intermetallic AcAu$_{2}$In$_{2}$ (I4/mmm, #139) by r2SCAN → reflectance (450 nm) 56 %, reflectance (550 nm) 53 %, reflectance (633 nm) 60 %, reflectance (650 nm) 59 %
intermetallic Ni$_{3}$RhIr (P-1, #2) by r2SCAN → mean Bader charge (Ni) 0.19 e, mean Bader charge (Rh) -0.16 e, mean Bader charge (Ir) -0.41 e
Sr2RhZn3 (Pmm2) by r2SCAN → colour CIELAB (L*) 82, colour CIELAB (a*) -1, colour CIELAB (b*) 2, colour CIELAB (C*) 2
C$_{5}$H$_{6}$Br$_{2}$N$_{2}$ (Cmce, #64) by r2SCAN+rVV10 shifted to the HSE06 gap → refractive index at long wavelengths 1.82, electronic permittivity 3.32, refractive index at 589 nm 1.88, birefringence at long wavelengths 0.434, birefringence at 589 nm 0.501, Abbe number 18
intermetallic La$_{2}$Mg$_{4}$PdPt (Amm2, #38) by r2SCAN → volume 24 Å³ per atom
CrB (chromium monoboride) (Pnma, #62) by r2SCAN → shear modulus 190 GPa, Young's modulus 434 GPa, Poisson ratio 0.14, density 6.18 g/cm³, hydrostatic bulk modulus 201 GPa, universal anisotropy index 0.30 [expt.: CrB (Cmcm): bulk modulus = 269 GPa (powder, X-ray diffraction under hydrostatic compression); CrB (orthorhombic, Cmcm): density = 6.17 g/cm³]
Al$_{2}$CoFe$_{2}$RhTi$_{2}$ (P-4m2, #115) by r2SCAN → bulk over shear modulus 1.47, longitudinal sound speed 7.53 km/s, transverse sound speed 4.49 km/s, mean sound speed 4.97 km/s, Debye temperature 638 K, minimum lattice thermal conductivity 1.7 W/(m K)
Cd2Ge3O8 (C2/m) by r2SCAN → mean Bader basin volume (Cd) 15.0 Å³, mean Bader basin volume (Ge) 6.2 Å³, mean Bader basin volume (O) 12.4 Å³
intermetallic Ti$_{5}$Ru$_{4}$Ir (P4/mmm, #123) by r2SCAN → states at Fermi level with spin-orbit coupling 0.37 per eV per atom, cohesive energy with spin-orbit coupling 6.26 eV/atom
ZnMn$_{2}$Cl$_{6}$ (zinc manganese chloride) (C2/c, #15) by r2SCAN+U+rVV10 → calculated least direct gap 4.13 eV
Eu$_{6}$UO$_{12}$ (europium uranium oxide) (R-3, #148) by r2SCAN → other spins edge below the valence band top 1.15 eV, other spins edge above the conduction band bottom 1.02 eV
Sr2Pd5Ga4 (Fmmm) by r2SCAN → interband ε2 (3 eV) 6.3, interband ε2 (5 eV) 4.9
Ca$_{4}$Ga$_{3}$Ge (calcium gallium germanide) (Pmm2, #25) by r2SCAN → states at the Fermi level per eV per atom of its element (Ca 3d) 0.37, states at the Fermi level per eV per atom of its element (Ga 4s) 0.023, states at the Fermi level per eV per atom of its element (Ga 4p) 0.65, states at the Fermi level per eV per atom of its element (Ge 4s) 0.014, states at the Fermi level per eV per atom of its element (Ge 4p) 0.23
Ra2LuNbO6 (Fm-3m) by r2SCAN → volume 15 Å³ per atom
La8Ir3 (R-3) by r2SCAN → resistivity times mean free path along worst axis 32.8 ×10⁻¹⁶ Ω m²
C$_{12}$H$_{10}$Cl$_{2}$Cu$_{2}$N$_{2}$ (P2$_{1}$/c, #14) by r2SCAN+rVV10 → elastic constant (C46) 0.8 GPa
MgGa2P2 (P63/mmc) by r2SCAN → states at the Fermi level per eV per atom of its element (Ga 4s) 0.027, states at the Fermi level per eV per atom of its element (Ga 4p) 0.018, states at the Fermi level per eV per atom of its element (P 3p) 0.052
CuCoGaO$_{4}$ (copper cobalt gallium oxide) (Imma, #74) by r2SCAN+U → calculated least direct gap 0.62 eV
Ca$_{2}$Rh$_{4}$ZnGe$_{3}$ (calcium rhodium zinc germanide) (P-4m2, #115) by r2SCAN → nearest neighbours (Rh–Ge) 2.43 Å, nearest neighbours (Rh–Zn) 2.48 Å, nearest neighbours (Ca–Rh) 3.19 Å
intermetallic GdThPd$_{2}$ (Amm2, #38) by r2SCAN → mean Bader charge (Gd) 1.49 e, mean Bader charge (Th) 1.56 e, mean Bader charge (Pd) -1.52 e
intermetallic LaNi$_{4}$Al$_{6}$ (P-6m2, #187) by r2SCAN → reflectance (450 nm) 47 %, reflectance (550 nm) 53 %, reflectance (633 nm) 58 %, reflectance (650 nm) 58 %
C18H15N5O (P-1) by r2SCAN+rVV10 → field gradient Vzz (O) -12.9 ×10²¹ V/m², field gradient's asymmetry (O) 0.73, quadrupole coupling size (O) 7.98 MHz, highest NQR line (O) 2.21 MHz
TlAuPaTe$_{4}$ (thallium gold protactinium telluride) (P2$_{1}$/m, #11) by r2SCAN+rVV10 → states at Fermi level with spin-orbit coupling 0.39 per eV per atom
CrFe$_{2}$B$_{4}$ (chromium iron boride) (Immm, #71) by r2SCAN → bulk modulus 247 GPa